Simulation summary

Calculations on BaCa3Ge10H6La6Mg6Sc4 (space group P4mm, No. 99) with r²SCAN yield a volume per atom of 21.6 Å³/atom.
With r²SCAN+rVV10, we obtain for wurtzite zinc selenide a volume per atom of 22.5 Å³/atom. When ZnSe (P63mc) is measured, the volume is 22.39 Å³/atom (diffraction).